Calculated properties

WC-type WN ((0001) in-plane biaxial strain of -0.75%) was studied in r2SCAN, where its DOS within ~0.2 eV of EF equals 0.494 states/eV per atom, its average Fermi velocity equals 7.343 10⁵ m/s, its strain energy equals 1.999 meV/atom and its mean in-plane stress σ∥ (positive = tensile) equals -4.248 GPa.

Within LDA, TiNb3Al2C2 in P3m1 ((0001) in-plane biaxial strain of +1.2%) is found to have a DOS within ~0.2 eV of EF of 0.406 states/eV per atom.

Ag2YAuCl6 in Fm-3m was studied in PBE (remark: doubtful), where its DOS within ~0.2 eV of EF equals 0.167 states/eV per atom.

Within PBEsol, Zr2Rh4AlSb in R-3m ((0001) in-plane biaxial strain of +2%) is found to have a DOS within ~0.2 eV of EF of 0.496 states/eV per atom, a strain energy of 10.54 meV/atom and a mean in-plane stress σ∥ (positive = tensile) of 5.066 GPa.

Bi2SbTe2S in P-3m1 was studied in r2SCAN, where its DOS within ~0.2 eV of EF equals 0.575 states/eV per atom.

theta-TaN in P-6m2 (at p = 3 GPa) was studied in PBEsol, where its DOS within ~0.2 eV of EF equals 0.035 states/eV per atom.

Within PBEsol, Ni in Fm-3m (at 3 GPa) is found to have a DOS within ~0.2 eV of EF of 1.604 states/eV per atom, an average Fermi velocity of 2.956 10⁵ m/s, a spin polarization near the Fermi level of -79.19 %, a maximum local spin moment of 0.657 μ_B, an orientationally averaged unscreened plasma frequency of 7.429 eV and a bulk resistivity × MFP, directional mean of 3.825 10⁻¹⁶ Ω m². When Ni (Fm-3m) is measured, the product of resistivity and mean free path is 18.3 10⁻¹⁶ Ω m² (film, 295 K, by Fuchs' model, Fuchs-Sondheimer fit of resistivity against thickness). When Ni (Fm-3m) at ambient pressure is measured, the ordered moment is 0.62 μB (for Ni, neutron scattering) and the plasma energy is 4.9 eV.

ScNbSe3 in R-3 (constrained to the ScNbTe3 lattice) was studied in WC (remark: doubtful), where its DOS within ~0.2 eV of EF equals 0.788 states/eV per atom.

HfTiN2 in P-6m2 (+2% axial strain in the [1-100] direction) was studied in PW91, where its DOS within ~0.2 eV of EF equals 0.264 states/eV per atom.

Within PBEsol, a freestanding sheet of NiSe is found to have a DOS within ~0.2 eV of EF of 1.363 states/eV per atom, a spin polarization near the Fermi level of -27.79 % and a maximum local spin moment of 0.585 μ_B.

Within TPSS, CsHgSe in Cmcm is found to have a DOS within ~0.2 eV of EF of 1.158 states/eV per atom.

Within LDA, Fe7Co in Cmmm is found to have a DOS within ~0.2 eV of EF of 1.013 states/eV per atom, a spin polarization near the Fermi level of 31.26 % and a maximum local spin moment of 2.271 μ_B.

Within PBEsol, C54 TiSi2 in Fddd (-1.5% axial strain in the [100] direction) is found to have a DOS within ~0.2 eV of EF of 0.382 states/eV per atom.

Fe6PtGe in P4/mmm (-2.4% axial strain in the [001] direction) was studied in r2SCAN, where its DOS within ~0.2 eV of EF equals 0.747 states/eV per atom, its spin polarization near the Fermi level equals -58.81 % and its maximum local spin moment equals 2.941 μ_B.

Within PBE+SOC, LiCaAlAs2 in Pmmm is found to have a DOS within ~0.2 eV of EF of 0.450 states/eV per atom.

Within PBE, WCS in C2/m (at p = 7.5 GPa) is found to have a DOS within ~0.2 eV of EF of 0.393 states/eV per atom.